Computed values

compound  space group  functional  bulk modulus B [GPa]  experiment
BaCoO6Os  P312, No. 149  MACE-MPA-0 (machine-learned potential)  87  -
Ti4Si3Ge  P2/m  GGA-PBEsol  135  -
Cr3N4Ta4W  I4mm, No. 107  GGA-PBEsol  329  -
AsKO6Se  P312, No. 149  GGA-PBEsol  68  -
Fe5Ni7  C2/m, No. 12  r²SCAN  195  -
AgCu2Ni  R-3m, No. 166  r²SCAN  153  -
Fe2Mn5  C2/c, No. 15  PET-OMat-S (machine-learned potential)  153  -
perovskite FeO3Sr  -  HSE  168  bulk modulus 146 GPa